Hg5SSe4 (R3m) | Stillinger-Weber (force field) (remark: without LO-TO splitting) | highest zone-center phonon 335 cm-1
Ru3Ta5 (Cmmm) | DFT-HSE06 (remark: without LO-TO splitting) | highest zone-center phonon 231 cm-1
Al3Ga2P4As (Imm2), under 4 GPa | DFT-HSE06 (remark: without LO-TO splitting) | highest zone-center phonon 491 cm-1
Li2KPS4 (I-42m), in the unit cell of KLi2AsS4 | DFT-HSE06 (remark: without LO-TO splitting) | highest zone-center phonon 547 cm-1
Ba3As2P4N8O6 (P-1), +1.2% uniaxial strain along [001] | DFT-PBEsol (remark: without LO-TO splitting) | highest zone-center phonon 1154 cm-1
In4Cr (Im-3m) | MACE-MPA-0 (machine-learned potential) (remark: without LO-TO splitting) | highest zone-center phonon 226 cm-1
PdSrO3 (P6_3mc) | DFT-PBEsol (remark: without LO-TO splitting) | highest zone-center phonon 627 cm-1
InPd (P6/mmm) | DFT-r2SCAN (remark: without LO-TO splitting) | highest zone-center phonon 226 cm-1
CdScCsCl6 (P312) | DFT (LDA) (remark: without LO-TO splitting) | highest zone-center phonon 326 cm-1
B2 CdLa | optB88-vdW (remark: without LO-TO splitting) | highest zone-center phonon 100 cm-1
ThCu2Br6 (P-31m) | HSE06+D3(BJ) (remark: without LO-TO splitting) | highest zone-center phonon 194 cm-1
Hf2ScKO6 (Imm2) | SevenNet-0 (machine-learned potential) (remark: without LO-TO splitting) | highest zone-center phonon 778 cm-1
InCu2Mg4 (R-3m) | PET-MAD-S 1.6 (machine-learned potential) (remark: without LO-TO splitting) | highest zone-center phonon 282 cm-1
CrB-type YGe | DFT (LDA) (remark: without LO-TO splitting) | highest zone-center phonon 215 cm-1
HfSnSi2CGe3 (Cm) | DFT-PBEsol (remark: without LO-TO splitting) | highest zone-center phonon 706 cm-1
GeP2 (Pa-3) | DFT-HSE06 (remark: without LO-TO splitting) | highest zone-center phonon 496 cm-1
Sr3SSe2 (P-3m1) | DFT-PBEsol (remark: without LO-TO splitting) | highest zone-center phonon 231 cm-1
PtTa5 (Cmmm) | MACE-MPA-0 (machine-learned potential) (remark: without LO-TO splitting) | highest zone-center phonon 159 cm-1
ScBa2O4 (I4/mmm) | DFT-PBEsol (remark: without LO-TO splitting) | highest zone-center phonon 520 cm-1
AlNi2Nb (P4/mmm) | DFT-PBEsol (remark: without LO-TO splitting) | highest zone-center phonon 329 cm-1
Ru2Si (P-62m) | PET-OMat-S (machine-learned potential) (remark: without LO-TO splitting) | highest zone-center phonon 440 cm-1
PtCu2Ni (P4/mmm) | DFT-PBEsol (remark: without LO-TO splitting) | highest zone-center phonon 254 cm-1
NiAs-type SnPt | PET-OMAD-S (machine-learned potential) (remark: without LO-TO splitting) | highest zone-center phonon 187 cm-1
GaAlB2N4 (R3m), +1% biaxial strain in the (0001) plane | DFT-r2SCAN (remark: without LO-TO splitting) | highest zone-center phonon 1158 cm-1
Si2GeSn (P3m1) | DFT (LDA) (remark: without LO-TO splitting) | highest zone-center phonon 458 cm-1
GaInAsSb (P3m1) | DFT-PBEsol (remark: without LO-TO splitting) | highest zone-center phonon 250 cm-1
Al2GaCu (Cmcm) | DFT-PBEsol (remark: without LO-TO splitting) | highest zone-center phonon 325 cm-1
Ti5Ge (Cmmm) | PET-OMAD-S (machine-learned potential) (remark: without LO-TO splitting) | highest zone-center phonon 265 cm-1
AuAg2 (I4/mmm), under biaxial strain of +3% in the (001) plane | DFT-PBEsol (remark: without LO-TO splitting) | highest zone-center phonon 162 cm-1
ZnCd4S2Se3 (R3m) | PET-OMAD-S (machine-learned potential) (remark: without LO-TO splitting) | highest zone-center phonon 292 cm-1
Ga (Cmcm) | DFT-PBEsol (remark: without LO-TO splitting) | highest zone-center phonon 193 cm-1 [expt.: Ga (Cmce): highest zone-centre phonon = 246 cm⁻¹ (Raman scattering)]
WV (Fd-3m), in the unit cell of TaW | PET-OMAD-S (machine-learned potential) (remark: without LO-TO splitting) | highest zone-center phonon 232 cm-1